First-principles data

MACE-MPA-0 (machine-learned potential) gives NaAgClBr (R3m, #160) (remark: without LO-TO splitting) a highest optical phonon frequency at Γ of 154 cm⁻¹.

PBE predicts that Pd2Ni3 (I4/mmm, #139) has an a-axis length of 2.675 Å, a lattice parameter c of 17.83 Å, a volumetric mass density of 10.12 g cm⁻³ and an average nearest-neighbour interatomic distance of 2.528 Å.

BLYP gives TiCrS2 (P-3m1, #164) a total magnetic moment per atom of 0.95 μB per atom.

In the lab, Sb2SeTe2 (R-3m) shows a volume of 30.32 Å³/atom (302 K, diffraction). rev-vdW-DF2 predicts that tetradymite-type Sb2SeTe2 (R-3m, #166) has a volume of 30.8 Å3/atom.

PBEsol gives NiAuCu2In2 (P3m1, #156) an enthalpy of formation of -0.08 eV atom⁻¹.

r2SCAN predicts that Ta2NbVO10 (Pm) (+2% uniaxial strain along [100]) has a calculated Eg^dir of 1.940 eV.

When MoSe2 (R3m) is measured, the optical gap is 1.54 eV (nanostructure, 1 layer, photoluminescence). LDA gives 3R-molybdenum diselenide (R3m, #160) ((0001) biaxial strain, ε = +0.75%) a calculated band gap Eg of 0.68 eV.

PBEsol gives TiNbCo6 (P4/mmm, #123) ([001] axis strained uniaxially by -1%) an a-axis length of 3.569 Å, a lattice parameter c of 7.020 Å, a volumetric mass density of 9.179 g cm⁻³, an average nearest-neighbour interatomic distance of 2.492 Å, a d_min(Ti–first shell) of 2.482 Å and a d_max from Ti to its first coordination shell of 2.524 Å.

PBEsol predicts that KCu2VSe4 (Ama2, #40) ((100) biaxial strain, ε = -2%) has a directionally averaged hole effective mass (harmonic mean) of 0.916 m_0.

PBE predicts that B2SbAs (P-4m2) (on the lattice of B2SbP) has an elastic constant C33 of 275.8 GPa, an elastic constant C44 of 135.0 GPa, a νH of 0.206, an aggregate compressional wave velocity VP of 7.080 km/s, an aggregate shear-wave velocity VS of 4.306 km/s and an elastic Debye temperature θD of 576.4 K.

PBE predicts that ordered K0.5Rb0.5YCdAs2 (Cm, #8) (biaxially strained by +3% in the (001) plane, cell otherwise fixed) has a calculated Eg^dir of 0.664 eV.

r2SCAN predicts that Ti8Mo4CN3 (P-3m1) (at 8 GPa) has a volume of 12.7 Å3/atom.

PBEsol predicts that HfNbP2 (P-6m2, #187) (uniaxial ε_[1-100] = +1.5%, ε⊥ = 0) has an electronic density of states near the Fermi level (within about 0.2 eV) of 0.431 states/eV per atom, an E(ε) − E(0) of 2.741 meV per atom and a longitudinal stress in uniaxial tension (+) or compression (−) of 3.651 GPa.

Experiment gives ScPt (Pm-3m) a volume of 17.48 Å³/atom (diffraction). r2SCAN gives CsCl-type ScPt a volume of 17.8 Å3/atom.

When ScFe2 (P63/mmc) is measured, the net moment is 0.773 μB/atom (at 4 K, from magnetisation isotherms, on a powder). PBE gives C14 ScFe2 (in the unit cell of TaFe2) a total magnetic moment per atom of 0.75 μB per atom.

vdW-DF-C09 gives CoPt2NiGe4 (Pm, #6) ([100] axis strained uniaxially by +1.6%) an electronic density of states near the Fermi level (within about 0.2 eV) of 0.358 states/eV per atom, an E(ε) − E(0) of 1.044 meV per atom and a longitudinal stress in uniaxial tension (+) or compression (−) of 1.569 GPa.

PBE gives NaSr2AsCl2 (P-6m2) an enthalpy of formation of -1.62 eV atom⁻¹.

PBEsol predicts that GeAs2S2Te2 (Cm, #8) (at 6 GPa) has an a-axis length of 11.50 Å, a length of lattice vector b of 5.386 Å, a lattice parameter c of 10.70 Å, a volumetric mass density of 5.960 g cm⁻³, an average nearest-neighbour interatomic distance of 2.482 Å and a d_min(As–first shell) of 2.301 Å.

HSE06 gives an isolated sheet of In6TeSSe4 (remark: doubtful: a label or description may not fit the structure that was computed) a calculated band gap Eg of 1.83 eV.

Experiment gives FeO (R-3m) a volume of 10.05 Å³/atom (10 K, diffraction). PET-OMat-S (machine-learned potential) predicts that FeO (P42/mmc) (remark: not the ground state) has a volume of 12.8 Å3/atom.

Experiment gives NiO (Fm-3m) a highest zone-centre phonon of 399 cm⁻¹ (at room temperature, by infrared reflectivity, on a single crystal). PBE gives NiO (Fm-3m) (at 15 GPa) (remark: doubtful; without LO-TO splitting) a highest optical phonon frequency at Γ of 401 cm⁻¹.

PBEsol gives HfTa4NbC6 (P3m1, #156) (uniaxial ε_[11-20] = +2.4%, ε⊥ = 0) an average nearest-neighbour interatomic distance of 2.226 Å, a d_min(Hf–first shell) of 2.270 Å and a d_max from Hf to its first coordination shell of 2.309 Å.

Measurements on Pd (Fm-3m) at ambient pressure find a plasma energy of 6.5 eV (crystalline, Drude fit). r2SCAN gives Pd (Fm-3m) (at 5 GPa) an electronic density of states near the Fermi level (within about 0.2 eV) of 2.016 states/eV per atom, an average vF of 3.013 10⁵ m/s, a direction-averaged Drude plasma frequency of 7.482 eV and a ρ × λ (directional average) of 4.348 10⁻¹⁶ Ω m².

PET-OMat-S (machine-learned potential) predicts that WCrO6 (P4mm, #99) (remark: doubtful: it relaxed to a cell whose proportions differ from the given one's by over 8%) has a lowest optical-branch frequency at the BZ center (negative for an imaginary mode) of -170.0 cm⁻¹.